Within GGA-PBE, Zr3GeO8 [Pmmm, no. 47] (remark: doubtful) is found to have a mean high-frequency relative permittivity of 5.183 and a mean long-wavelength refractive index of 2.277.
Within GGA-PBEsol, Al3As2Sb [Imm2, no. 44] (+1.6% [100] uniaxial strain) (remark: doubtful) is found to have a mean high-frequency relative permittivity of 10.67.
ordered W0.5Mo0.5SSe [P-6m2, no. 187] was studied in r2SCAN+D3(BJ)-ATM (remark: doubtful), where its mean high-frequency relative permittivity equals 11.71 and its mean long-wavelength refractive index equals 3.423.
zinc-blende gallium nitride was studied in GGA-PBE, where its mean high-frequency relative permittivity equals 6.150, its mean long-wavelength refractive index equals 2.480 and its optical birefringence (extraordinary minus ordinary) equals 0.000. Measurements on it find an electronic permittivity of 5.35 (zinc blende, single crystal, 300 K) and a refractive index of 2.5 (zincblende, at 413 nm).
normal spinel magnesium gallate (under 6 GPa) was studied in PBEsol+D3(BJ), where its mean high-frequency relative permittivity equals 3.658, its mean long-wavelength refractive index equals 1.913 and its optical birefringence (extraordinary minus ordinary) equals 0.000. When MgGa2O4 (spinel, Fd-3m) at ambient pressure is measured, the refractive index is 1.869 (single crystal, at 800 nm, ellipsometry).
cubic boron nitride (under 1.5 GPa) was studied in r2SCAN+D3(BJ), where its mean high-frequency relative permittivity equals 4.443, its mean long-wavelength refractive index equals 2.108 and its optical birefringence (extraordinary minus ordinary) equals 0.000. Measurements on BN (hexagonal layered (hBN), P63/mmc) at ambient pressure find a size of the birefringence of 0.9 (single crystal, at 250 nm, optically negative, imaging spectroscopic ellipsometry). Measurements on BN (zincblende, F-43m) at ambient pressure find an electronic permittivity of 4.46 (300 K) and a refractive index of 2.117 (nominally at 540-590 nm).
Within GGA-PBE, CsTlFBr [P4mm] is found to have a mean high-frequency relative permittivity of 3.134.
HCdSeCl [P63mc] was studied in GGA-PBEsol, where its mean high-frequency relative permittivity equals 4.295 and its mean long-wavelength refractive index equals 2.072.
rutile titanium dioxide (sheared by +1.5% between the [001] and [100] axes) was studied in GGA-PBEsol, where its mean high-frequency relative permittivity equals 7.963 and its mean long-wavelength refractive index equals 2.822. In the lab, unstrained TiO2 (rutile, P42/mnm) shows an electronic permittivity of 7.3 (square of refractive index) and a refractive index of 2.7 (pigment).
Hf2SnSiO8 [I-4m2] (+4.5% biaxial strain in the (100) plane) was studied in AM05, where its mean high-frequency relative permittivity equals 4.344 and its mean long-wavelength refractive index equals 2.084.
YSc2InN4 [I4/mmm, no. 139] (-1.5% [110] uniaxial strain) was studied in GGA-PBE (remark: doubtful), where its mean high-frequency relative permittivity equals 10.28 and its mean long-wavelength refractive index equals 3.206.
Within GGA-PBEsol, pyrite-type CdS2 (+3% uniaxial deformation along [111], cell otherwise fixed) (remark: doubtful) is found to have a mean high-frequency relative permittivity of 8.058 and a mean long-wavelength refractive index of 2.839.
wurtzite zinc oxide was studied in LDA (remark: doubtful), where its mean high-frequency relative permittivity equals 5.280. Measurements on ZnO (P63mc) find an electronic permittivity of 3.72 (2H).
B1 aluminum nitride (sheared by +3.6% between the [001] and [110] axes) was studied in PBE+D3(BJ), where its mean high-frequency relative permittivity equals 5.153. As measured, unstrained AlN (P63mc) has an electronic permittivity of 4.6.
Within GGA-PBEsol, wurtzite zinc selenide [P6_3mc, no. 186] ((0001)-plane biaxial strain: +3%) (remark: doubtful) is found to have a mean high-frequency relative permittivity of 7.424 and a mean long-wavelength refractive index of 2.725. As measured, unstrained ZnSe (F-43m) has a refractive index of 2.4 (infrared). As measured, unstrained ZnSe (phase not stated) has an electronic permittivity of 5.9 (optical dielectric constant).
phenacite-type germanium nitride was studied in r²SCAN, where its mean high-frequency relative permittivity equals 4.808.